When As on the Se site (AsSe) in CaY2Te2Se2 (space group P2/m) (1 in 8) is calculated with MACE-MPA-0 (machine-learned potential), the substitution energy is 2.0 eV.
We ran RPBE on Mg3ZnO4(010) surface (space group C2/m) (7.5 Å film) and found that its electron affinity is 3.0 eV.
When a 2D sheet of orthorhombic GeS (2 layers) is calculated with LDA, the ionization potential is 5.1 eV. As measured, GeS (orthorhombic (GeS-type, Pnma)) has an ionisation energy of 5.7 eV (photoemission).
We ran PBEsol on MgZnO2(10-10) surface (space group R-3m) (5.3 Å film) and found that its electron affinity is 3.9 eV.